Simulation summary

Experiment gives CdTe (F-43m) a volume of 34.01 Å³/atom (diffraction). We ran r²SCAN on cinnabar-type CdTe in P3121 and found that its cell volume per atom is 31.4 Å^3/atom.
We ran PBEsol on AlIn$_2$Sb$_3$ in P$\bar{3}$m1 and found that its cell volume per atom is 26.0 Å^3/atom.
When BiAlPd$_6$ in P4/mmm ([001] axis strained uniaxially by -1.5%) is calculated with PET-MAD-S 1.6 (machine-learned potential), the cell volume per atom is 15.9 Å^3/atom.
We ran PBE+D3(BJ) on ReSnS$_4$ in P$\bar{6}$m2 and found that its cell volume per atom is 19.6 Å^3/atom.
When Ag5CuSn2 in Pm is calculated with PBE+D3, the cell volume per atom is 18.1 Å^3/atom.
When PbInSi in P6$_3$/mmc (under 1 GPa) is calculated with MACE-MPA-0 (machine-learned potential), the cell volume per atom is 24.9 Å^3/atom.
When RuHfN$_2$ in P4/mmm is calculated with PBE, the cell volume per atom is 10.9 Å^3/atom.
We ran MACE-MPA-0+D3(BJ) (machine-learned potential) on ordered SnGe$_{1.5}$Si$_{0.5}$N$_4$ in C2 (+1.2% equibiaxial strain in (001)) and found that its cell volume per atom is 12.5 Å^3/atom.
When NbTa$_5$C$_6$ in P$\bar{6}$ is calculated with SevenNet-0 (machine-learned potential), the cell volume per atom is 12.2 Å^3/atom.
We ran PBE on ordered Mg$_{0.5}$Zn$_{0.5}$S$_{0.5}$Se$_{0.25}$Te$_{0.25}$ in P1 (-2% equibiaxial strain in (001)) and found that its cell volume per atom is 24.3 Å^3/atom.
We ran r²SCAN on Al$_6$NP$_3$Sb$_2$ in P3m1 (under 6 GPa) and found that its cell volume per atom is 20.0 Å^3/atom.
When ZrO2 (P21/c) is measured, the volume is 11.88 Å³/atom (diffraction). When rutile-type ZrO$_2$ is calculated with rigid-ion Morse (force field), the cell volume per atom is 12.8 Å^3/atom.
When FeRuBi$_2$O$_6$ in R3 is calculated with PBEsol (remark: doubtful), the cell volume per atom is 12.1 Å^3/atom.
We ran PET-OMat-S (machine-learned potential) on Ga2Al2N3As in Pm and found that its cell volume per atom is 13.7 Å^3/atom.
We ran Stillinger-Weber (force field) on CdZn4Se5 in I-4m2 (-0.8% uniaxial strain along [110]) and found that its cell volume per atom is 23.6 Å^3/atom.
When Ta2Ru2IrCo3 in C2/m (-1.5% biaxial strain in the (001) plane) is calculated with PBEsol, the cell volume per atom is 12.9 Å^3/atom.
When ordered Mg$_{0.5}$Zn$_{0.5}$O in Cm (+1% equibiaxial strain in (100)) is calculated with r²SCAN, the cell volume per atom is 11.9 Å^3/atom.
When NiCo$_3$Si$_8$ in R$\bar{3}$m ([11$\bar{2}$0] axis strained uniaxially by +1%) is calculated with GFN1-xTB (tight binding), the cell volume per atom is 13.9 Å^3/atom.
As measured, unstrained CuTi (P4/nmm) has a volume of 14.22 Å³/atom (diffraction). We ran PBEsol on gamma-CuTi (+1.5% equibiaxial strain in (001)) and found that its cell volume per atom is 14.1 Å^3/atom.
When Ge2InSbTe5 in R3m is calculated with r2SCAN+rVV10, the cell volume per atom is 30.0 Å^3/atom.
We ran LDA on Ga$_3$AsSb$_2$ in P3m1 ([1$\bar{1}$00] axis strained uniaxially by +2.4%) and found that its cell volume per atom is 26.3 Å^3/atom.
We ran PET-OMat-S (machine-learned potential) on ordered Cs$_{0.5}$K$_{0.5}$ in Pm$\bar{3}$m (-2% equibiaxial strain in (001)) and found that its cell volume per atom is 93.5 Å^3/atom.
In experiments on CuO (C2/c), the volume is 10.13 Å³/atom (diffraction). When zinc-blende CuO is calculated with PBE, the cell volume per atom is 11.8 Å^3/atom.
When ordered Ge$_{1.5}$Si$_{1.5}$N$_4$ in Pm ([001] axis strained uniaxially by +1%) is calculated with PBEsol, the cell volume per atom is 11.6 Å^3/atom.
We ran GFN1-xTB (tight binding) on ordered GaP$_{0.5}$As$_{0.25}$Sb$_{0.25}$ in P$\bar{4}$2m and found that its cell volume per atom is 24.3 Å^3/atom.
We ran PBE on Hg$_2$ScSbO$_6$ in Fm$\bar{3}$m and found that its cell volume per atom is 13.3 Å^3/atom.
We ran PBE+D3(BJ) on Cu$_2$SnCdS$_4$ in C2 and found that its cell volume per atom is 17.5 Å^3/atom.
When Ni$_4$Pt in R$\bar{3}$m is calculated with PET-OMat-S (machine-learned potential), the cell volume per atom is 12.0 Å^3/atom.
When I2 P2 Sb1 Ta1 in P-6m2, #187 (at 0.5 GPa) is calculated with PBE+D3(BJ), the cell volume per atom is 26.1 Å^3/atom.
When Co$_3$TaNb$_2$ in Cm is calculated with PET-OMat-S (machine-learned potential), the cell volume per atom is 14.4 Å^3/atom.
When Al$_5$Rh in Amm2 is calculated with PBEsol, the cell volume per atom is 15.1 Å^3/atom.
We ran PBE on AlGa$_2$ScO$_6$ in R3 (-3% equibiaxial strain in (0001)) and found that its cell volume per atom is 9.8 Å^3/atom.